DFT results

Crystal, Space group, System, Theory, Remark, Result, measured
Y2Co2Te, #187, -, HSE06 hybrid DFT, doubtful, lowest zone-centre optic mode frequency (negative when imaginary) -289.8 cm⁻¹, -
InAl3PAs3, Pmm2, -2% uniaxial strain along [010], DD-r2SCANH, -, theoretical direct band gap 2.156 eV, -
Hf2CuNi3Al2, P-4m2, -, PET-OMat-S (machine-learned potential), -, isotropic shear modulus μ (Hill approximation) 42.63 GPa; VRH Young's modulus 117.0 GPa; stiffness matrix element C11 216.6 GPa; stiffness matrix element C12 110.8 GPa; stiffness matrix element C13 130.7 GPa; stiffness matrix element C33 197.2 GPa, -
SbF3, #40, under 1 GPa pressure, rVV10, doubtful: it relaxed to a cell whose proportions differ from the given one's by over 8%, lowest zone-centre optic mode frequency (negative when imaginary) 62.25 cm⁻¹, -
alpha-SnS, -, under biaxial strain of -2% in the (100) plane, HSE06 hybrid DFT, -, theoretical direct band gap 1.627 eV, "unstrained SnS (alpha-SnS, orthorhombic Pnma): smallest direct gap 1.39 eV (single crystal, 27 K, spectroscopic ellipsometry)"
NiCuIn4, #123, -, PET-OMat-S (machine-learned potential), -, V/N 20.8 Å3/atom, -
PbBr2, #225, -, HSE06+BSE, -, refractive index at 589 nm including excitonic effects 2.698, PbBr2 (Pnma): refractive index 2.53 (white light)
BaGeF6, Fm-3m, -, HSE06 hybrid DFT, -, theoretical band gap E_g 8.67 eV, -
NbHfS4, #187, -, DFT-LDA, -, density of states within about 0.2 eV of the Fermi energy 0.559 states/eV per atom; isotropic shear modulus μ (Hill approximation) 22.68 GPa; VRH Young's modulus 60.29 GPa; stiffness matrix element C11 177.3 GPa; stiffness matrix element C12 65.64 GPa; stiffness matrix element C13 19.45 GPa, -
K4Pb2S2TeSe, Pm, -, mTASK, -, theoretical band gap E_g 2.11 eV, -
InMoO4F, #12, under uniaxial strain of -1.5% in the [001] direction, r2SCAN meta-GGA, -, unit-cell parameter a 9.135 Å; b 7.113 Å; volumetric mass density 4.117 g/cm^3; average nearest-neighbor distance 1.858 Å; min. F–1NN distance 2.101 Å; longest center-to-vertex distance in the F coordination polyhedron 2.125 Å, -
NbCo2Cu, #225, under biaxial strain of -0.75% in the (001) plane, PET-OMAD-S (machine-learned potential), -, V/N 12.1 Å3/atom, -
TiNbZn4, #216, -, MACE-MPA-0 (machine-learned potential), without LO-TO splitting, top zone-centre optical mode 297 cm⁻¹, -
Pd2Cu2Zn, #139, -, PET-OMat-S (machine-learned potential), without LO-TO splitting, top zone-centre optical mode 212 cm⁻¹, -
Pb2TiNbO6, #123, under biaxial strain of +1% in the (001) plane, CHGNet 0.3.0 (machine-learned potential), -, V/N 13.5 Å3/atom, -
Ba3SrTa2O9, #164, -, GGA-PBEsol, -, theoretical direct band gap 3.583 eV, -